| Compound | Space group | System | Method | Remark | Result | lab value |
|---|---|---|---|---|---|---|
| GdY17Ga6O36 | P1 | - | HSE | - | calculated VBM–CBM gap 5.4 eV | - |
| ZnBa2SF4 | Amm2, orthorhombic | - | r²SCAN | - | mass density 5.17 g/cc; energy relative to competing phases 121 meV/atom; cohesive energy Ec 4.76 eV/atom | - |
| Zr2N2Te | C2/c, monoclinic | - | r²SCAN | - | formation enthalpy -1.7 eV/atom | - |
| CaAu | Cmcm | - | r²SCAN | - | mass density 7.81 g/cc; energy relative to competing phases -43 meV/atom; cohesive energy Ec 3.60 eV/atom; density of states at the Fermi level 0.63 per eV per atom | - |
| calcium orthovanadate | C2/m, monoclinic | - | r2SCAN+U | - | formation enthalpy -3.0 eV/atom | Ca3V2O8 (R3c): formation enthalpy = -3782.5 kJ/mol (298 K) |
| ordered Hf0.5Ti0.5O2 (21-1) surface | P2_1/c, monoclinic | - | r²SCAN | with the H2O split | adsorption energy E_ads of H2O on a surface metal or metalloid cation -1.34 eV; H2O adsorption energy minus NH3 adsorption energy on a metal/metalloid cation -0.06 eV | - |
| CaSr2Li4Si2N6 | Cm, monoclinic | site: Sr | an estimate of Ce³⁺'s light (PBEsol ΔSCF and a learned potential's force constants, scaled to measurement) | - | predicted energy of the 5d–4f luminescence of Ce³⁺ 1.96 eV | - |
| InZn15Cd16PTe31 | Cm, monoclinic | - | HSEsol | - | mass density 5.80 g/cc; energy relative to competing phases 20 meV/atom | - |